First-principles data

Compound & Space group & System & Functional & Cell volume per atom [Å^3/atom] & experiment \\
\hline
rhombohedral HfTa$_{3}$Nb$_{3}$C$_{7}$ & R3m & under an applied pressure of 5 GPa & GGA-PBEsol & 11 & - \\
monoclinic NiAlCl$_{6}$ & C2/m & - & rev-vdW-DF2 & 21 & - \\
hexagonal RuSn$_{8}$ & P-62m & - & AM05 & 25 & - \\
trigonal Al$_{8}$P$_{4}$As$_{3}$Sb & P3m1 & - & GFN1-xTB (tight binding) & 22 & - \\
monoclinic Zr$_{6}$Sn$_{3}$N$_{2}$ & C2/m & - & r2SCAN meta-GGA & 19 & - \\
rhombohedral hafnium metal & R-3m & - & BEEF-vdW & 23 & Hf (P63/mmc): volume 22.35 Å³/atom (diffraction) \\
monoclinic dicobalt triselenide & P2$_{1}$/m & under uniaxial strain of +0.5% in the [001] direction & r2SCAN meta-GGA & 17 & - \\
tetragonal Mg$_{2}$Pb$_{2}$SnSe$_{5}$ & I4/mmm & under an applied pressure of 4 GPa & PET-OMAD-S (machine-learned potential) & 23 & - \\
trigonal Co$_{5}$Pd$_{4}$Ni & P3m1 & under uniaxial strain of -2% in the [1-100] direction & EAM (force field) & 13 & - \\
rhombohedral Ag$_{2}$Zn$_{3}$Tl$_{3}$ & R32 & - & HSEsol & 20 & - \\
monoclinic MnNi$_{2}$ & C2/m & - & PET-OMat-S (machine-learned potential) & 11 & - \\
monoclinic SnZn$_{2}$SeS$_{2}$ & C2/m & - & PET-OMat-S (machine-learned potential) & 24 & - \\